Calculated properties

In<sub>3</sub>AsTe<sub>2</sub>Br<sub>2</sub> [P3m1, #156]
functional: r2SCAN
ΔH<sub>f</sub>: -0.62 eV atom⁻¹

Sr2SiS4 [P21]
functional: HSE06
theoretical smallest direct gap: 4.30 eV
experiment: Sr2SiS4 (P21/m): optical gap = 4.35 eV (roughly, the onset of absorption, at an unstated temperature, by diffuse reflectance, on a powder)

LiSiBO4 [I-4]
functional: r2SCAN
theoretical smallest direct gap: 7.83 eV

Rb<sub>5</sub>Sb<sub>4</sub> [C2/m, #12]
functional: r2SCAN+rVV10
ΔH<sub>f</sub>: -0.57 eV atom⁻¹